With PBEsol, we obtain for ZrAg6Al2 (I4/mmm) an enthalpy of formation of -0.14 eV atom⁻¹.

Calculations on Ni3Ti-type HfPd3 with r2SCAN yield an enthalpy of formation of -0.89 eV atom⁻¹. Measurements on it find a formation enthalpy of -354 kJ/mol (powder, direct synthesis calorimetry).

With r2SCAN, we obtain for 9R-BaSiO3 an enthalpy of formation of -2.99 eV atom⁻¹. In experiments on BaSiO3 (P212121), the formation enthalpy is -1610 kJ/mol.

Calculations on Cs2CuP (Cmcm) with r2SCAN+rVV10 yield an enthalpy of formation of -0.42 eV atom⁻¹.

With r2SCAN+rVV10, we obtain for LiInZr2S6 (I4_1/amd) an enthalpy of formation of -1.50 eV atom⁻¹.

Calculations on LaAgTe2 (R-3m) with r2SCAN+rVV10 yield an enthalpy of formation of -0.98 eV atom⁻¹.

Calculations on AcNiC2 (Cc) with r2SCAN yield an enthalpy of formation of -0.20 eV atom⁻¹.

With HSEsol, we obtain for Sr5Sc12TeSe24 (P-1) an enthalpy of formation of -1.92 eV atom⁻¹.

Calculations on Sr7Pb2Ta2N6 (C2) with r2SCAN yield an enthalpy of formation of -1.12 eV atom⁻¹.

With r2SCAN, we obtain for Ba6ZrTi4TaN12 (P2_1/m) an enthalpy of formation of -1.49 eV atom⁻¹.

Calculations on ScTi8N11 (C2/m) with r2SCAN yield an enthalpy of formation of -1.77 eV atom⁻¹.

With HSEsol, we obtain for TcSn15Ge31Si16O (P1) an enthalpy of formation of 0.05 eV atom⁻¹.

With r2SCAN, we obtain for Zr9Ta3Pd32Al14 (R3m) an enthalpy of formation of -0.79 eV atom⁻¹.

Calculations on Hf2MnOs (Fm-3m) with r2SCAN yield an enthalpy of formation of -0.39 eV atom⁻¹.

Calculations on Cs2ZnSe2 (I4/mmm) with r2SCAN+rVV10 yield an enthalpy of formation of -1.10 eV atom⁻¹.

With r2SCAN, we obtain for CaN4 (Cmmm) an enthalpy of formation of -0.33 eV atom⁻¹.

With r2SCAN, we obtain for LiNb6In2B3Bi2 (P-3m1) an enthalpy of formation of -0.40 eV atom⁻¹.

With r2SCAN+rVV10, we obtain for ZnBe3Se4 (C2) an enthalpy of formation of -0.90 eV atom⁻¹.

With r2SCAN, we obtain for LaPtAl (Pnma) an enthalpy of formation of -1.13 eV atom⁻¹.

With r2SCAN+rVV10, we obtain for KYGeO4 (Pnma) an enthalpy of formation of -2.69 eV atom⁻¹.

Calculations on LiSbS2 (Pnma) with r2SCAN yield an enthalpy of formation of -0.79 eV atom⁻¹.

Calculations on MnCo3 (Fm-3m) with r2SCAN yield an enthalpy of formation of -0.10 eV atom⁻¹.

Calculations on Mg3HfTa6O20 (Cmmm) with HSE06 yield an enthalpy of formation of -3.02 eV atom⁻¹.

Calculations on GdHf16Ta(CN2)9N18 (P3m1) with r2SCAN yield an enthalpy of formation of -1.26 eV atom⁻¹.